DFT results

| crystal | space group | system | functional | result | experiment |
|---|---|---|---|---|---|
| GaAl₂P₃ | #119 | +0.8% uniaxial strain along [001] | PET-OMat-S (machine-learned potential) | mean lattice thermal conductivity at 300 K 40.30 W/(m K); lattice thermal conductivity across the c axis at 300 K 45.55 W/(m K); mean lattice thermal conductivity at 300 K with a single isotope of each element 41.17 W/(m K) | - |
| LiZnN | F-43m | - | B3LYP | calculated band gap 2.44 eV | band gap = 1.98 eV (photoacoustic spectroscopy) |